First-principles data

formula; symmetry; case; theory; remark; result; measured
ZrRh2Li; P4/mmm; +1.2% shear strain between [110] and [001]; HSE12; -; lowest zone-centre optic mode frequency (negative when imaginary) 132.2 cm⁻¹; -
CaGa₃; #221; -; HSE06; -; ΔHf -0.26 eV/atom; -
Nb₃WO₈; #221; uniaxially strained by +1.6% along [111]; r2SCAN; -; "cell length a 4.960 Å; crystallographic density Dx 8.040 g/cm3; average nearest-neighbor distance ⟨dNN⟩ 2.117 Å; minimum distance from W to its nearest neighbors 2.101 Å; distance from W to its farthest first-shell neighbor 2.116 Å; mean transverse strain ε_trans -0.656 %"; -
PbCdSn₂Se₄; #47; -; r2SCAN; -; "cell length a 4.197 Å; lattice parameter b 6.023 Å; length of lattice vector c 8.452 Å; crystallographic density Dx 6.785 g/cm3; average nearest-neighbor distance ⟨dNN⟩ 2.928 Å"; -
AuMnS₂; #166; -; PBEsol; -; computed Eg 0.00 eV; -
Ti3Se; Cmcm; -; PBEsol; without LO-TO splitting; highest Γ-point phonon frequency 304 cm⁻¹; -
RbSrCaO₆I; #146; -; r2SCAN; -; static εr 8.7; -
cesium hexachloroantimonate(V); #148; biaxial ε∥ = -2.4%, (0001) plane; HSE06+BSE; -; "electron–hole binding energy of the lowest direct excitonic state 2.034 eV; E_opt (first bright exciton) 2.033 eV"; -
TiAgGa₂; #123; constrained to the ZrAgGa₂ lattice; HSE06; -; lowest zone-centre optic mode frequency (negative when imaginary) 83.72 cm⁻¹; -
La₂Rh₃Ge; #166; -; MACE-MPA-0 (machine-learned potential); without LO-TO splitting; highest Γ-point phonon frequency 210 cm⁻¹; -
AuPdCuSn; #119; -; r2SCAN; -; "ρλ perpendicular to the c-axis 9.150 10⁻¹⁶ Ω m²; (ρλ)_c 7.946 10⁻¹⁶ Ω m²"; -
TiNb₂Mo₃; #35; biaxial ε∥ = +3.6%, (100) plane; LDA (VWN); -; electronic density of states near the Fermi level (within about 0.2 eV) 1.086 states/eV per atom; -
La₃Y₂Ta₂O₁₂; #8; -; HISS+SOC; doubtful: a missing or small moment may come from starting with too little spin, or none; electronic density of states near the Fermi level (within about 0.4 eV) 0.087 states/eV per atom; -
Na₂Li₂BaP₂; #166; -; HSE06; -; ΔHf -0.76 eV/atom; -
CsCl-type RuSi; Pm-3m; -1.2% uniaxial strain along [111]; LDA; -; computed Eg 0.00 eV; unstrained RuSi (P213): band gap 0.26 eV (electrical transport)
Pd₃AgCu₂; #164; -; EAM (force field); -; bulk modulus B0 155 GPa; -
K₂LuGaO₄; #10; constrained to the K₂LuInO₄ lattice; PBEsol; without LO-TO splitting; highest Γ-point phonon frequency 501 cm⁻¹; -
half-Heusler CoNbSb; F-43m; on the lattice of CoZnSb; r2SCAN; -; "average nearest-neighbor distance ⟨dNN⟩ 2.531 Å; mean Nb-site bond distance (CN = 4) 2.531 Å"; -
copper trifluoride; #12; biaxial ε∥ = -2.4%, (001) plane; LDA+U; -; computed Eg 1.45 eV; -
TlCu₂InCl₆; #148; -; GW (G0W0 from HSE06); -; computed Eg 3.52 eV; -
Cu₂Ge; #189; -; optB88-vdW; -; electronic density of states near the Fermi level (within about 0.2 eV) 0.301 states/eV per atom; -
AuGeTe₄; #12; biaxial ε∥ = +2.4%, (010) plane; r2SCAN; -; computed Eg 0.00 eV; -
NbMoSi; #189; -; r2SCAN; -; ΔHf -0.59 eV/atom; -
ordered Cd₀.₅Mg₀.₅S₀.₇₅Se₀.₂₅; #25; -; r2SCAN+SOC; -; ΔHf -1.21 eV/atom; -